Compound	Symmetry	Case	lab value	Theory	Remark	Volume [Å³/atom]
LaPdNiZn	R3m, no. 160	-	-	vdW-DF3-opt1	-	18.8
Tl3TeBr	C2/m, no. 12	+3% (100) biaxial strain	-	GGA-PBEsol	-	35.0
ordered Sn0.375Si0.125Ge0.5	Amm2, no. 38	+1% (100) biaxial strain	-	rev-vdW-DF2	-	28.8
Cs2PbF2Cl2	I4/mmm, no. 139	-	-	r2SCAN+rVV10+SOC	-	28.9
Li3NbSe2Te2	Cmm2, no. 35	-	-	HSE06	-	33.6
Zr3Sb2	R-3m, no. 166	-	-	MACE-MPA-0 (machine-learned potential)	-	24.8
YScIn2N4	P4/mmm, no. 123	-	-	GGA-PBEsol	-	12.7
Mg3CdS4	P-43m	-	-	LDA	-	22.8
SO3	P21/c	-	volume 13.78 Å³/atom (diffraction)	r2SCAN+D3(BJ)	doubtful	13.0
Li5CuO2Te	P4/mmm, no. 123	-	-	PET-MAD-S 1.6 (machine-learned potential)	-	14.4
Bi2OS2	P4/nmm	-	-	r2SCAN+D3(BJ)	-	21.7
Sr2ZnBi2	Cmc21, no. 36	-	-	HISS	-	34.0